Computed values

Compound & Space group & System & Method & Remark & Top optical phonon [cm⁻¹] & experimental value \\
\hline
monoclinic AlIn3P3Sb & Pm & -1.2% uniaxial strain parallel to [100] & r²SCAN & without LO-TO splitting & 419 & - \\
orthorhombic VClBr3 & Pmn21 & - & r²SCAN+D3(BJ) & without LO-TO splitting & 468 & - \\
cubic VCo2Zn & Fm-3m & - & PET-OMat-S (machine-learned potential) & without LO-TO splitting & 251 & - \\
cubic HgTe & F-43m & +2% uniaxial strain parallel to [111] & r²SCAN & without LO-TO splitting & 99 & HgTe (zinc blende, F-43m): highest zone-centre phonon = 116 cm⁻¹ (film, 1.5 K, resonant Raman scattering) \\
Hf2Ti3Pt & R-3m & - & PET-OMAD-S (machine-learned potential) & without LO-TO splitting & 321 & - \\
cubic Fe3PdP & Pm-3m & - & HSE12 & without LO-TO splitting & 565 & - \\
tetragonal Hf8Rh2AgAu & I4/mmm & (110) in-plane biaxial strain of -3% & PET-MAD-S 1.6 (machine-learned potential) & without LO-TO splitting & 175 & - \\
cubic ScCu2Al & Fm-3m & - & PET-OMat-S (machine-learned potential) & without LO-TO splitting & 275 & - \\